DFT results

Within HSE06, an I_{Te} center in ordered PbSe0.5Te0.5 [Pmmn] (on 1 of 8 sublattice sites) is found to have a calculated widest gap near the Fermi level of 0.463 eV and a calculated gap between filled and empty levels of 0.000 eV. In the lab, undoped PbSe0.5Te0.5 (alloy, Fm-3m) shows a band gap of 0.3 eV (300 K, optical gap).
CdZn5S5Se [Cm] was studied in HSE06, where its calculated widest gap near the Fermi level equals 2.490 eV and its calculated gap between filled and empty levels equals 2.490 eV.
ordered Mg0.4Zn0.6S0.2Se0.8 [R3m] was studied in GGA-PBEsol, where its calculated widest gap near the Fermi level equals 1.530 eV and its calculated gap between filled and empty levels equals 1.530 eV.
Within M08-HX, a Se_{O} center in rutile SnO2 [P42/mnm] (on 1 of 16 sublattice sites) is found to have a calculated widest gap near the Fermi level of 4.836 eV and a calculated gap between filled and empty levels of 4.836 eV. Experimentally, SnO2 (P42/mnm) has a band gap of 3.5 eV (n-type electrode).
Sr substituting for Ca in Ca2MoO5 [C2] (1 in 8) was studied in SCAN+rVV10, where its calculated widest gap near the Fermi level equals 3.366 eV and its calculated gap between filled and empty levels equals 3.366 eV.
Within HSE06, alpha-YSF is found to have a calculated widest gap near the Fermi level of 2.237 eV and a calculated gap between filled and empty levels of 2.237 eV.
Within HSE06, Al4PAsSb2 [I-4] is found to have a calculated widest gap near the Fermi level of 1.767 eV and a calculated gap between filled and empty levels of 1.767 eV.
A V_{O}^{0} center (site 5 of 5) in TaNbO5 [Cc] (28-atom simulation cell) was studied in B3LYP, where its calculated widest gap near the Fermi level equals 2.691 eV, its calculated gap between filled and empty levels equals 1.619 eV, its net spin moment of the cell equals 2 μB and its largest spin moment on one atom equals 0.450 μB.
Cs2PdTe2 [Pbam] was studied in DD-r2SCANH, where its calculated widest gap near the Fermi level equals 2.027 eV and its calculated gap between filled and empty levels equals 2.027 eV.
Within PBEsol+D3(BJ), Ca2MgS3 [P-3m1] is found to have a calculated widest gap near the Fermi level of 2.417 eV and a calculated gap between filled and empty levels of 2.417 eV.
Rb2Sb2Al2O7 [P-3m1] was studied in Hartree-Fock, where its calculated widest gap near the Fermi level equals 10.92 eV and its calculated gap between filled and empty levels equals 10.92 eV.
A V_{Sr}^{0} center in Li2SrSiO4 [I-42m] (32-atom simulation cell) was studied in HSE06, where its calculated widest gap near the Fermi level equals 6.002 eV, its calculated gap between filled and empty levels equals 0.371 eV, its net spin moment of the cell equals 2 μB and its largest spin moment on one atom equals 0.343 μB.